DFT results

Measurements on CuFeO2 (R-3m) find an ordered moment of 4.4 μB (delafosite, for Fe). When delafossite cuprous ferrite in R-3m is calculated with HSE06, the spin moment of Fe is 4.06 μB. When ZnFe2O4 (Fd-3m) is measured, the ordered moment is 3 μB (single crystal, for Fe, 6 K, single-crystal neutron diffraction). When normal spinel ZFO is calculated with HSEsol, the spin moment of Fe is 4.03 μB and the spin moment of O is 0.29 μB.